First-principles data

crystal & space group & case & functional & remark & result & lab value \\
\hline
LaCN2F & Cmcm, no. 63 & - & r2SCAN & - & mean atomic volume 13 A^3/atom & - \\
CaLaN4 & C2 & neutral La-on-Ca antisite, 24-atom cell, from the pure elements & PET-OMat-S (machine-learned potential) & - & ΔE_f -1.1 eV & - \\
BaAuSbTe3 & P2_1/m, no. 11 & - & r2SCAN & - & heat of formation -0.7 eV atom⁻¹ & - \\
BaUTe4 & C2/m, no. 12 & (110) facet, 11.1 Å thin film & PBEsol & - & density of states within about 0.2 eV of the Fermi energy 1.080 states/eV per atom; DOS spin polarization near E_F 99.96 %; highest spin moment of any atom 2.164 μB & - \\
Fe10GaAl5 & C2 & neutral Al-on-Fe antisite (14-fold site), 32-atom cell & HSE06 & - & density of states within about 0.4 eV of the Fermi energy 0.324 states/eV per atom; DOS spin polarization near E_F -35.58 %; cell spin magnetic moment 47.09 μB; highest spin moment of any atom 2.938 μB & - \\
Ti2RhSi2 & P4/mbm, no. 127 & (100) facet, 9.1 Å thin film & PBEsol & - & surface energy per unit area 2.5 J m⁻² & - \\
scheelite-type LuVO4 & I4_1/a, no. 88 & point defect Gd_Lu, 1 out of 4 & HLE17 & - & calculated width of the largest electronic gap close to E_F 2.537 eV; calculated E_LUMO − E_HOMO 2.537 eV & undoped LuVO4 (I41/amd): band gap 3.79 eV (normal-incidence reflectance maximum) \\
Bi4TeSe3S2 & Cm & - & rev-vdW-DF2 & - & mean atomic volume 29 A^3/atom & - \\
MnFeRh4Al2 & P4/mmm, no. 123 & point defect Mg_Mn, 1 out of 4 & r2SCAN & - & a-axis length 4.237 Å; c-axis length 5.995 Å; average of the 8 shortest interatomic distances from the doping site 2.625 Å; change in cell volume per atom 0.139 % & - \\
Fe6Co5Ni & - & (10-10) film, approximately 10 Å thick, {211} in cubic notation, with ruthenium replacing the outermost iron & PBEsol & doubtful: the cells may differ in a second way, such as a distortion that only some of them made, so their differences needn't come from the stated change & electron work function 4.6 eV & - \\
TiSnSe4 & C2/m, no. 12 & - & HSE12 & - & calculated energy gap 0.0 eV & - \\
Sc2PdSi2 & - & (100) film, about 13 Å thick, orientation given in the ordered crystal's axes, with zirconium in place of the outermost scandium & HSE06 & - & density of states within about 0.2 eV of the Fermi energy 0.343 states/eV per atom & - \\